Calculated properties

1. PtIn6Ge2O9 (Fm-3m): r2SCAN average volume per atom 14.3 A^3/atom [lab value: volume = 14.14 Å³/atom (293 K, diffraction)]
2. orthorhombic MoNbN2 (Pmmn): r2SCAN average volume per atom 10.3 A^3/atom